- double perovskite Ba2MgTeO6: DD-r²SCANH with spin-orbit coupling offset of the lowest direct gap above the band gap computed with DD-r²SCANH 0.00 eV
- Mn3GaV2O8 in P1: r2SCAN formation energy per atom -2.2 eV/atom
- monoclinic LiCrP2S6 in P2/c, monoclinic: PBE magnetization M 0.0 Bohr magnetons per atom
- tetragonal Sc2ZnGa in I4/mmm, tetragonal: r2SCAN magnetization M 0.0 Bohr magnetons per atom
- monoclinic NaBiO2 in C2/c, monoclinic: r²SCANh calculated smallest direct band-gap energy Eg,dir 2.13 eV, calculated band gap with SOC 2.15 eV, calculated density 7.08 g/cm3, formation energy ΔEcp relative to the most competing phases -14 meV/atom
- vacancy-ordered double perovskite Rb2TeI6 in P4/mnc, tetragonal: HSE06 calculated electronic band gap 2.0 eV; vs experiment: optical gap 1.46 eV (300 K, diffuse reflectance)
- Ra2CrWO6 in Cmc21: r²SCAN+U+rVV10 formation energy per atom -2.7 eV/atom
- cubic Ba2TbSbO6 in Fm-3m, cubic: r2SCAN (remark: 4f levels left out) calculated electronic band gap 4.7 eV